Crystal; Space group; Case; experiment; Functional; Remark; Volume per atom [Å3/atom]
SnGa2ZnN4; Pm; -; -; HISS; -; 12.2
Ti3Sr2O8; C2/m; -; -; r2SCAN meta-GGA; -; 13.4
NbSr3N3; Cmcm; -; -; GGA-PBEsol; -; 19.6
TaMo3S8; Imm2; -; -; rVV10; -; 18.9
Si5C; P2/m; -1.5% biaxial strain in the (001) plane; -; GFN1-xTB (tight binding); -; 17.5
Cu2ZnGeSe4; Pmn21; +0.8% biaxial strain in the (100) plane; unstrained Cu2ZnGeSe4 (I-42m): volume 21.73 Å³/atom (diffraction); r2SCAN meta-GGA; -; 22.0
V5Mo3; P4/mmm; +2.4% uniaxial strain along [001]; -; CHGNet 0.3.0 (machine-learned potential); -; 14.2
Zn2HgCdS4; P1; -; -; PET-OMat-S (machine-learned potential); -; 23.2
C3IN; P21/m; at 3 GPa; -; rev-vdW-DF2; -; 17.2
Rb2PbHfSe4; P1; -; -; r2SCAN meta-GGA; -; 30.4
Pd3PtP; C2/m; +2% biaxial strain in the (001) plane; -; mBEEF; -; 15.1
CuGe2P3; Cc; at 1 GPa; -; r2SCAN meta-GGA; -; 18.9
Li3SeH; Pm-3m; -; -; GGA-PBEsol; -; 12.1
InTi3N; Pm-3m; -1% biaxial strain in the (001) plane; -; PET-OMat-S (machine-learned potential); -; 14.8
CoPdSi4; R-3m; -; -; r2SCAN meta-GGA; -; 14.1
Ga3InSb3As; R3m; -3% uniaxial strain along [11-20]; -; r2SCAN meta-GGA; -; 28.3
NaKCsAs; P-3m1; -; -; GGA-PBEsol; -; 35.4
MnAl; P4/mmm; +2.4% biaxial strain in the (001) plane; -; GGA-PBEsol; not the ground state; 12.6
A15 IrCr3; -; at 5 GPa; IrCr3 (Pm-3n) at ambient pressure: volume 12.85 Å³/atom (diffraction); rMS-RPBEl; -; 11.9
MnCrMo2; Fm-3m; -; -; r2SCAN meta-GGA; -; 13.3
FeTl2BiO6; R3; -; -; r2SCANh; not the ground state; 13.6
PdRuVSi3; Pmm2; -; -; r2SCAN meta-GGA; -; 15.4
LiAgC2N2; R-3m; -; -; PET-MAD-S 1.6 (machine-learned potential); -; 14.3
Al2Ga2PAs3; P3m1; -1% uniaxial strain along [0001]; -; PET-OMAD-S (machine-learned potential); -; 22.0